{"formula": "pyrite-type IrSe2", "xc": "GGA-PBE", "volume [Å³/atom]": 18.9, "experimental value": "IrSe2 (Pnma): volume = 19.35 Å³/atom (diffraction)"}
{"formula": "tetragonal Ca3LaPb8", "sg": "No. 115", "xc": "optB88-vdW", "volume [Å³/atom]": 34.8}
{"formula": "cubic BaSrZrTiO6", "sg": "No. 216", "case": "+2% biaxial strain in the (001) plane", "xc": "rigid-ion Morse (force field)", "volume [Å³/atom]": 13.8}
{"formula": "hexagonal Eu5BGe3", "sg": "No. 193", "xc": "PBE+U", "volume [Å³/atom]": 28.2}
{"formula": "alpha-MoSi2", "case": "at 12 GPa", "xc": "GGA-PBEsol", "volume [Å³/atom]": 12.7, "experimental value": "MoSi2 (I4/mmm) at ambient pressure: volume = 13.42 Å³/atom (diffraction)"}
{"formula": "orthorhombic AuAg2Sn3", "sg": "No. 65", "xc": "PET-OMat-S (machine-learned potential)", "volume [Å³/atom]": 22.5}
{"formula": "hexagonal InGaSeTe", "sg": "No. 187", "xc": "PBEsol+D3(BJ)", "volume [Å³/atom]": 27.8}
{"formula": "Ag2InScO4", "sg": "P-3m1", "xc": "GGA-PBEsol", "volume [Å³/atom]": 14.0}
{"formula": "monoclinic Ni3Cu3Sn2", "sg": "No. 6", "xc": "GGA-PBEsol", "volume [Å³/atom]": 13.0}
{"formula": "orthorhombic ordered VSi0.5Ge0.5", "sg": "No. 47", "xc": "GGA-PBE", "volume [Å³/atom]": 13.8}
{"formula": "rhombohedral Fe6AuSn4", "sg": "No. 166", "xc": "GGA-PBEsol", "volume [Å³/atom]": 15.5}
{"formula": "Zr3MoC4", "sg": "C2/m", "case": "+3% uniaxial strain along [001]", "xc": "r2SCAN meta-GGA", "volume [Å³/atom]": 12.5}
{"formula": "trigonal ordered MoS1.5Se0.5", "sg": "No. 156", "case": "+1.5% biaxial strain in the (0001) plane", "xc": "PET-OMAD-S+D3(BJ) (machine-learned potential)", "volume [Å³/atom]": 17.2}
{"formula": "rhombohedral Bi7Sb", "sg": "No. 160", "xc": "AM05", "volume [Å³/atom]": 34.4}
{"formula": "orthorhombic CsBaI3", "sg": "No. 62", "xc": "MACE-MPA-0+D3(BJ) (machine-learned potential)", "volume [Å³/atom]": 48.3}
{"formula": "A15 V3Co", "case": "+1.6% biaxial strain in the (001) plane", "xc": "MEAM (force field)", "volume [Å³/atom]": 13.1}
{"formula": "InGaSSe", "sg": "P-6m2", "xc": "PET-OMat-S+D3(BJ) (machine-learned potential)", "volume [Å³/atom]": 25.3}
{"formula": "monoclinic Ti2N2O", "sg": "No. 9", "case": "-2.4% biaxial strain in the (001) plane", "xc": "PET-OMat-S (machine-learned potential)", "volume [Å³/atom]": 10.3}
{"formula": "trigonal ordered Si1.5Ge0.5C", "sg": "No. 156", "xc": "rev-vdW-DF2", "volume [Å³/atom]": 13.9}
{"formula": "trigonal ordered W0.125Mo0.875N", "sg": "No. 156", "xc": "PET-OMAD-S (machine-learned potential)", "volume [Å³/atom]": 9.8}
{"formula": "tetragonal CaPbZr2O6", "sg": "No. 123", "xc": "r2SCAN meta-GGA", "volume [Å³/atom]": 14.1}
{"formula": "Na2CaOF2", "sg": "P4/mmm", "xc": "GGA-PBEsol", "volume [Å³/atom]": 16.4}
{"formula": "HgZnTe2", "sg": "P2", "xc": "GGA-PBEsol", "volume [Å³/atom]": 27.6}
{"formula": "ZnPtSe2", "sg": "P-3m1", "xc": "SevenNet-0 (machine-learned potential)", "volume [Å³/atom]": 19.3}